First-principles data

HSE run on BaZnOS (barium zinc oxysulfide) in P6_3mc finished: theoretical bandgap = 3.63 eV [measured: BaZnOS (Cmcm): optical gap 3.9 eV (give or take 0.3, at an unstated temperature, by diffuse-reflectance spectroscopy)]
GGA-PBEsol run on Ca2AuZn3 in Cm finished: V/N = 20.4 Å^3/atom
GGA-PBEsol run on NaLiTeO4 in I-4, +0.8% uniaxial strain along [110] finished: V/N = 16.4 Å^3/atom
r²SCAN run on MgB2Se4 in I4/m finished: mean clamped-ion dielectric constant = 5.904, zero-frequency electronic refractive index (directional average) = 2.430
vdW-DF3-opt2 run on ZrHfSn in P4/nmm finished: near-Fermi-level density of states (DOS, window half-width ≈ 0.2 eV) = 0.756 states/eV per atom
HSE run on MgAgCu in P4/nmm (remark: doubtful: it includes the strain energy of another functional's geometry) finished: formation enthalpy = -0.10 eV atom⁻¹
PBEsol+D4 run on K2CaH3F in Immm, -0.5% biaxial strain in the (001) plane finished: strain energy = 0.218 meV atom⁻¹, average of the two in-plane principal stresses (tension taken as positive) = -0.378 GPa
MS0 run on SrMgAg2Ga2 in P-3m1 finished: V/N = 22.1 Å^3/atom
GGA-PBEsol run on K2TaNbO6 in Imm2 finished: V/N = 12.7 Å^3/atom
GGA-PBEsol run on BGe2P in I-42d finished: m_e* = 0.30 mₑ
r²SCAN run on LaAg3AuIn in R3m finished: formation enthalpy = -0.37 eV atom⁻¹
HISS run on TiTaCd2 in P4/mmm finished: magnetic moment = 0.27 μ_B/atom
SCAN+rVV10 run on RbKNaAs in F-43m finished: V/N = 29.2 Å^3/atom
GGA-PBEsol run on CaAg2GaS4 in I-42m (remark: without LO-TO splitting) finished: highest-frequency Γ mode without LO–TO splitting = 346 cm^-1
HSE run on TiPtCuZn in I-4m2 (remark: doubtful: it includes the strain energy of another functional's geometry) finished: formation enthalpy = -0.58 eV atom⁻¹
optPBE-vdW run on CaC2-type barium peroxide finished: V/N = 17.0 Å^3/atom [measured: volume 16.33 Å³/atom (diffraction)]